How well do first-principles methods describe Ca2Au2Pb (P4/mbm)?

### Volume
| source | value | notes |
|---|---|---|
| PET-MAD-S 1.6 (machine-learned potential) | 25.39 Å³/atom | calculated |
| MACE-MPA-0 (machine-learned potential) | 25.68 Å³/atom | calculated |
| LDA | 23.33 Å³/atom | calculated |
| r²SCAN | 24.9 Å³/atom | calculated |
| PBEsol | 24.28 Å³/atom | calculated |
| PET-OMAD-S (machine-learned potential) | 24.13 Å³/atom | calculated |
| PBE | 25.67 Å³/atom | calculated |
| expt. | 24.72 Å³/atom | 293 K, diffraction |

### Lattice constant c
| source | value | notes |
|---|---|---|
| PBEsol | 3.858 Å | calculated |
| LDA | 3.8 Å | calculated |
| r²SCAN | 3.894 Å | calculated |
| expt. | 3.825 Å | 293 K, diffraction |

### Lattice constant a
| source | value | notes |
|---|---|---|
| PBEsol | 7.925 Å | calculated |
| LDA | 7.833 Å | calculated |
| r²SCAN | 8.021 Å | calculated |
| expt. | 8.038 Å | 293 K, diffraction |